First-principles data

PET-OMAD-S (machine-learned potential) gives NaYS2 (R-3m) a volume of 22.1 Å³/atom. Experiment gives it a volume of 22.49 Å³/atom (302 K, diffraction).
r²SCAN+D4 gives AlPO4 (I-4) (under 12 GPa pressure) a volume of 10.5 Å³/atom. Measurements on AlPO4 (P3121) at ambient pressure find a volume of 12.86 Å³/atom (diffraction).
AM05 predicts that sinoite (Si2N2O) (under 1.5 GPa pressure) has a volume of 11.7 Å³/atom. Measurements on Si2N2O (Cmc21) at ambient pressure find a volume of 11.82 Å³/atom (diffraction).
DFT (r2SCAN) predicts that α-Zr has a volume of 23.5 Å³/atom. In the lab, Zr (P63/mmc) shows a volume of 23.28 Å³/atom (diffraction).
PET-OMAD-S (machine-learned potential) gives metacinnabar (HgS) a volume of 25.3 Å³/atom. In experiments on it, the volume is 25.05 Å³/atom (diffraction).
DFT (PBEsol) predicts that gamma-TiAl (under 2 GPa pressure) has a volume of 15.5 Å³/atom.
DFT (PBEsol) predicts that MoRh3 (P-6m2) has a volume of 13.9 Å³/atom. Measurements on MoRh3 (P63/mmc) find a volume of 14.02 Å³/atom (diffraction).
PET-OMat-S+D3(BJ) (machine-learned potential) gives 2H-SnS2 (P-3m1) (-1% biaxial strain in the (0001) plane) a volume of 22.3 Å³/atom.
DFT (PBEsol) predicts that rock-salt HfN (Fm-3m) (at 5 GPa) has a volume of 11.2 Å³/atom. Measurements on HfN (Fm-3m) at ambient pressure find a volume of 11.53 Å³/atom (diffraction).
PET-OMAD-S (machine-learned potential) gives Ti (P6/mmm) (under uniaxial strain of -0.5% in the [1-100] direction) a volume of 16.4 Å³/atom. Experimentally, unstrained Ti (P63/mmc) has a volume of 17.66 Å³/atom (diffraction).
PET-OMAD-S (machine-learned potential) predicts that AlGa2P2As (I-4m2) has a volume of 21.1 Å³/atom.
DFT (r2SCAN) gives the hafnium germanide Hf2Ge (I4/mcm) ((001) biaxial strain, ε = +1.5%) a volume of 19.6 Å³/atom.